DFT results

* PtPdGe4 in P4/mmm, on the lattice of PtPdSn4: DFT (r2SCAN) (remark: without LO-TO splitting) maximum zone-center phonon frequency (no LO-TO splitting) 110 cm⁻¹
* BeZn4S4Te in R3m: hybrid DFT (HSE06) (remark: without LO-TO splitting) maximum zone-center phonon frequency (no LO-TO splitting) 601 cm⁻¹
* Mg2CdZnSe4 in P-4m2: DFT (r2SCAN) (remark: without LO-TO splitting) maximum zone-center phonon frequency (no LO-TO splitting) 333 cm⁻¹
* BaZrO3 in R-3: r2SCAN+D3(BJ)-ATM (remark: without LO-TO splitting) maximum zone-center phonon frequency (no LO-TO splitting) 654 cm⁻¹ [experiment: BaZrO3 (cubic perovskite, Pm-3m): highest zone-centre phonon 516 cm⁻¹ (single crystal, infrared reflectivity with Kramers-Kronig analysis)]